compound & symmetry & system & expt. & method & remark & result \\
\hline
ordered BaSe$_{0.5}$Te$_{0.5}$ & No. 166 & - & - & r2SCAN meta-GGA & - & long-wavelength refractive index (mean over directions) 2.254 \\
Al7P2As5 & R3m & - & - & DFT (PBEsol) & - & long-wavelength refractive index (mean over directions) 3.023; birefringence (extraordinary less ordinary index) -0.001 \\
YGe2NbO8 & I-4 & - & - & DFT (PBEsol) & - & long-wavelength refractive index (mean over directions) 2.305; birefringence (extraordinary less ordinary index) -0.103 \\
La$_2$YAlO$_6$ & No. 148 & - & - & DFT (PBEsol) & - & long-wavelength refractive index (mean over directions) 2.187; birefringence (extraordinary less ordinary index) -0.108 \\
YLuGe$_2$O$_7$ & No. 5 & - & - & DFT (PBEsol) & - & long-wavelength refractive index (mean over directions) 1.897 \\
ordered Rb$_{0.5}$K$_{1.5}$Se & No. 115 & - & - & DFT (PBEsol) & - & long-wavelength refractive index (mean over directions) 1.838; birefringence (extraordinary less ordinary index) 0.001 \\
LuGe$_2$NbO$_8$ & No. 82 & - & - & DFT (PBEsol) & - & long-wavelength refractive index (mean over directions) 2.318; birefringence (extraordinary less ordinary index) -0.110 \\
LaScO$_3$ & No. 187 & - & LaScO3 (Pnma): refractive index = 2.11 (film, ellipsometry at 400 nm) & DFT (PBEsol) & - & long-wavelength refractive index (mean over directions) 2.001 \\
RaSnO3 & Pm-3m & - & - & DFT-LDA & doubtful & long-wavelength refractive index (mean over directions) 2.342 \\
Na2InGaH4 & Amm2 & +2.4% uniaxial strain along [001] & - & SOGGA11 & doubtful & long-wavelength refractive index (mean over directions) 2.750 \\
InAlO$_3$ & No. 161 & - & - & DFT (PBEsol) & - & long-wavelength refractive index (mean over directions) 2.053; birefringence (extraordinary less ordinary index) -0.064 \\
Al$_3$PAs$_2$ & No. 186 & - & - & DFT (PBEsol) & - & long-wavelength refractive index (mean over directions) 3.026 \\
RbLi2F3 & I4/mmm & - & - & DFT (PBEsol) & - & long-wavelength refractive index (mean over directions) 1.481; birefringence (extraordinary less ordinary index) 0.001 \\
CsK2AgO2 & I4/mmm & - & - & DFT (PBEsol) & - & long-wavelength refractive index (mean over directions) 1.935 \\
BeZnTe2 & P-4m2 & -0.8% uniaxial strain along [110] & - & DFT (PBEsol) & - & long-wavelength refractive index (mean over directions) 2.870 \\
RbLiCdTe$_2$ & No. 119 & - & - & DFT (PBEsol) & - & long-wavelength refractive index (mean over directions) 2.486 \\